{"compound": "Sc2InGa3N6", "space_group": "Cm", "method": "PBE0+D3(BJ)", "theoretical band gap [eV]": 2.88}
{"compound": "Ru2Ni", "space_group": "P4/nmm", "system": "under biaxial strain of +2% in the (100) plane, other dimensions fixed", "method": "PBEsol", "theoretical band gap [eV]": 0.00}
{"compound": "Li2ZnTiH8", "space_group": "P-1", "method": "PBE0", "theoretical band gap [eV]": 3.13}
{"compound": "Cd3ZnSSe3", "space_group": "Cm", "system": "+3% (001) biaxial strain", "method": "HSE06@PBE", "theoretical band gap [eV]": 1.38}
{"compound": "HfAg3", "space_group": "P63/mmc", "method": "r2SCAN", "theoretical band gap [eV]": 0.00}
{"compound": "Ge4ScBi3Te10", "space_group": "Pm", "method": "LAK", "remark": "doubtful", "theoretical band gap [eV]": 0.43}
{"compound": "ZrCuPb", "space_group": "P63/mmc", "system": "+2.4% biaxial strain in the (0001) plane, other dimensions held", "method": "PW91", "theoretical band gap [eV]": 0.00}
{"compound": "Mo2S2SeTe", "space_group": "P3m1", "system": "+2% uniaxial strain along [0001]", "method": "PBE0@PBE", "theoretical band gap [eV]": 1.65}
{"compound": "Cd3ZnS3Se", "space_group": "P3m1", "method": "WC", "theoretical band gap [eV]": 0.91}
{"compound": "K2BiPb3", "space_group": "R-3m", "method": "r2SCAN+rVV10", "theoretical band gap [eV]": 0.00}
{"compound": "Ge2BiSbTe5", "space_group": "R3m", "system": "P = 6 GPa", "method": "HSE06", "theoretical band gap [eV]": 0.00}
{"compound": "Mo5CrN6", "space_group": "C2/m", "system": "under biaxial strain of -3% in the (001) plane, other dimensions fixed", "method": "PBEsol", "theoretical band gap [eV]": 0.00}
{"compound": "Sc3InGa2N6", "space_group": "P3m1", "system": "-1.2% biaxial strain in the (0001) plane", "method": "r2SCAN+rVV10+SOC", "theoretical band gap [eV]": 1.41}
{"compound": "HfGeSi2O8", "space_group": "Imm2", "system": "P = 5 GPa", "method": "AM05", "theoretical band gap [eV]": 2.67}
{"compound": "PdNiPb", "space_group": "P4/nmm", "system": "in the PdNiGe lattice", "method": "r2SCAN", "theoretical band gap [eV]": 0.00}
{"compound": "In5GaAl2N8", "space_group": "Cm", "system": "-2.4% biaxial strain in the (001) plane", "method": "LDA", "theoretical band gap [eV]": 0.57}
{"compound": "Co2Ni3Cu2", "space_group": "R3m", "system": "-3% (0001) biaxial strain", "method": "PBE", "theoretical band gap [eV]": 0.00}
{"compound": "Ag5CuSn6", "space_group": "P-3m1", "system": "-0.5% (0001) biaxial strain", "method": "vdW-DF-cx", "theoretical band gap [eV]": 0.00}
{"compound": "LiOsCa2O6", "space_group": "Fm-3m", "system": "at 3 GPa", "method": "r2SCAN+SOC", "theoretical band gap [eV]": 0.00}
{"compound": "CuCl (copper(I) chloride)", "space_group": "Fm-3m", "method": "GW (G0W0@PBE)", "theoretical band gap [eV]": 1.22, "observed": "CuCl (F-43m): band gap 3.5 eV (direct)"}
{"compound": "CaCdO2", "space_group": "P4/mmm", "method": "HSEsol+SOC", "theoretical band gap [eV]": 1.72, "observed": "Cd0.5Ca0.5O (alloy, Fm-3m): optical gap 2.83 eV"}
{"compound": "willemite-II silicon nitride", "method": "PW91", "theoretical band gap [eV]": 4.13, "observed": "Si3N4 (amorphous): band gap 5.0 eV (298 K)"}
{"compound": "manganese aluminum boride MAB phase", "system": "spins antiparallel between neighbouring (100) planes", "method": "PBE", "theoretical band gap [eV]": 0.00, "observed": "Mn2AlB2 (Cmmm): band gap 0 eV (metallic, no gap)"}
{"compound": "NbW3CN3", "space_group": "P3m1", "method": "r2SCAN", "theoretical band gap [eV]": 0.00}